Calculated properties

Formula, Space group, System, Method, Incompressibility [GPa], expt.
α-silver gallium oxide, R-3m, -, rVV10, 137, "bulk modulus = 172 GPa (delafossite, powder, high-pressure X-ray diffraction)"
monoclinic AlLiO6Si2, C2/c, -, B3LYP, 135, "bulk modulus = 117 GPa (spodumene, Reuss average from single-crystal elastic constants)"
hexagonal WB4 (tungsten tetraboride), P6_3/mmc, -, r²SCANh, 313, "WB4 (hexagonal hP10, P63/mmc): bulk modulus = 262.5 GPa (single crystal, 295 K, single-crystal X-ray diffraction under pressure to 54 GPa)"
GdVO4, I41/amd, -, "revPBE, Reuss's bound, as under hydrostatic pressure", 106, "bulk modulus = 114.6 GPa (powder, ultrasonic measurements)"
hcp Mg, P63/mmc, -, "PET-OMat, Reuss's bound at 300 K, on a structure that the potential relaxed and DFT didn't", 27, "bulk modulus = 34 GPa (polycrystal, 298 K, approximate)"
hcp hafnium, -, -, DFT-PBE, 107, bulk modulus = 108 GPa (hcp)
rock-salt NaBr, Fm-3m, -, B3LYP, 19, "bulk modulus = 19.9 GPa (rocksalt, 293 K)"
cubic zirconium nitride, -, -, BEEF-vdW, 245, bulk modulus = 249 GPa (cubic rocksalt)
1T-VSe2, P-3m1, -, "vdW-DF2, Reuss's bound, as under hydrostatic pressure", 26, "bulk modulus = 46.5 GPa (1T trigonal, 300 K, high-pressure powder x-ray diffraction)"
spinel zinc gallate, -, -, BLYP, 156, bulk modulus = 233 GPa (spinel)
cubic Ni2SiO4 (nickel orthosilicate), Fd-3m, -, RPBE, 180, "bulk modulus = 227 GPa (spinel, single crystal, static compression XRD)"
cubic Laves phase Cr2Zr, -, -, BLYP, 168, bulk modulus = 162 GPa (C15)
magnesite (magnesium carbonate), -, -, "PBE, Reuss's bound, as under hydrostatic pressure", 99, "bulk modulus = 114 GPa (magnesite, single crystal, 298 K, adiabatic)"
cubic perovskite KMnF3, Pm-3m, -, r²SCAN+D3, 71, "bulk modulus = 64.89 GPa (cubic perovskite, 298 K, adiabatic, from single-crystal elastic constants, ultrasonic pulse)"
δ-aluminium oxyhydroxide, Pmn2_1, -, vdW-DF2, 112, "bulk modulus = 162.9 GPa (single crystal, Brillouin scattering)"
Fe4O5, Cmcm, -, revPBE, 163, "bulk modulus = 185.7 GPa (high-pressure Fe4O5, X-ray diffraction under compression)"
cementite (Fe3C), Pnma, -, revPBE+D3, 226, "bulk modulus = 174 GPa (cementite, 300 K, compression to 30 GPa, powder X-ray diffraction)"
antifluorite magnesium plumbide, -, geometry optimized with r2SCAN, RPA, 44, bulk modulus = 38.6 GPa (Voigt average from measured stiffnesses)
hexagonal C2GeTi3, P6_3/mmc, -, OFR2, 188, bulk modulus = 169 GPa (sound velocities)
rock-salt calcium telluride, -, -, r²SCANh, 40, "bulk modulus = 42 GPa (NaCl type, mean cation polyhedral modulus, equals crystal's by symmetry)"
tetragonal tungsten disilicide, -, -, DFT-HSE06, 243, bulk modulus = 222 GPa
SmAlO3, Pnma, -, BLYP, 171, "bulk modulus = 198 GPa (orthorhombic perovskite, Brillouin scattering)"
body-centered cubic vanadium, -, -, PBE+D3, 199, bulk modulus = 162 GPa
wurtzite aluminum nitride, P6_3mc, -, DFT-PBE, 193, "bulk modulus = 201 GPa (ceramic, hot pressed, 1% porosity)"
rhombohedral praseodymium aluminate, -, -, r²SCAN0, 217, -
monoclinic zirconium dioxide, P2_1/c, -, revTPSS, 161, "bulk modulus = 210 GPa (ZrO2 type, 7-coordinated)"
CuH, P63mc, on the r2SCAN structure, RPA, 121, "bulk modulus = 72.5 GPa (298 K, DAC XRD compression)"
α-Fe2O3, R-3c, -, r²SCAN+D3, 214, bulk modulus = 206.6 GPa (corundum)
cubic Co3O4 (tricobalt tetroxide), Fd-3m, -, r²SCAN+rVV10, 236, "bulk modulus = 190.5 GPa (polycrystal, 295 K, resonant ultrasound spectroscopy)"
CrOCl, Pmmn, -, "optB86b-vdW, Reuss's bound, as under hydrostatic pressure", 28, "bulk modulus = 29 GPa (orthorhombic FeOCl-type layered ambient phase, single crystal, single-crystal x-ray diffraction in diamond anvil cell)"
zinc-blende indium phosphide, -, -, AM05, 65, bulk modulus = 72.9 GPa
UO2, Fm-3m, -, revTPSS, 206, "bulk modulus = 212.7 GPa (fluorite, single crystal, from stiffness constants)"